How well do first-principles methods describe C28H20F4N6 (P21/m)?

### Band gap
| source | value | notes |
|---|---|---|
| rVV10 | 0.00 eV | calculated |
| expt. | 0.81 eV | optical gap, optical charge-transfer band |

### Volume
| source | value | notes |
|---|---|---|
| PET-OMAD-S+D3(BJ) (machine-learned potential) | 10.07 Å³/atom | calculated |
| rVV10 | 10.02 Å³/atom | calculated |
| DFT (LDA) | 9.405 Å³/atom | calculated |
| expt. | 10.27 Å³/atom | 150 K, diffraction |
| expt. | 10.41 Å³/atom | 300 K, diffraction |
| expt. | 10.20 Å³/atom | 100 K, diffraction |
| expt. | 10.30 Å³/atom | 200 K, diffraction |